At the r2SCAN meta-GGA level, Co4Al3Ge in Pmmm shows a magnetic moment of 0.00 μB/atom.
At the r2SCAN meta-GGA level, the CaCuGe3 (131) surface in Cmmm (remark: on (131), N next to Ca, H to Ge) shows an energy of NH3's fragments side by side in r2SCAN of -0.10 eV.
At the RPA, on RPBE's structures level, the TbRh2Si2 (001) surface in I4/mmm shows an adsorption energy of CO in the RPA of -1.37 eV.
According to r2SCAN meta-GGA, Ca2SnO4 in Pbam has a volume of 13.0 Å³/atom. As measured, it has a volume of 13.02 Å³/atom (diffraction).